Formula	Space group	System	Theory	Remark	Result	measured
Fe4RuTa	F-43m	-	MACE-MPA-0 (machine-learned potential)	without LO-TO splitting	highest-frequency Γ mode without LO–TO splitting 279 cm^-1	-
Zn2GeSe4	I-42m	-	LDA	-	V/N 23.0 Å³ per atom	-
Ga2Zn4Eu5Ca	I4/mmm	-	PBEsol	-	magnetic moment 2.92 Bohr magnetons per atom	-
AlIn7Sb8	R3m	-	PET-MAD-S 1.6+D3(BJ) (machine-learned potential)	-	incompressibility 46 GPa	-
GaRbPH	P3m1	-	r²SCAN	-	calculated lowest direct band-gap energy E_dir 2.088 eV	-
Cd3Zn2Te5	R3m	-1.5% uniaxial strain along [11-20]	r²SCAN	-	lowest q = 0 optical phonon frequency ν_opt (minus sign if imaginary) 22.03 cm^-1	-
Ba3La	Pmm2	-	PET-OMAD-S (machine-learned potential)	-	incompressibility 11 GPa	-
Sn4MgSe5	R-3m	+0.5% equibiaxial strain in (0001)	HSE06	-	V/N 26.2 Å³ per atom	-
wurtzite LaN	P6_3mc	-	r²SCAN	-	V/N 21.8 Å³ per atom	LaN (Fm-3m): volume = 18.50 Å³/atom (diffraction)
Cu2SrSiS4	I-42m	-	HISS	-	incompressibility 62 GPa	-
Co2CaSiSb	I4mm	-	HSE06	-	ΔE_f -0.29 eV atom⁻¹	-
Bi2V2Nb3Ti	I4mm	-	r²SCAN	-	DOS within ~0.4 eV of E_F 0.720 states/eV per atom; highest phonon frequency at q = 0 for the cell used in the calculation 257.0 cm^-1; Ti2VBi–Nb2VBi mixing energy (P4/mmm endmembers as reference) -3.291 meV atom⁻¹	-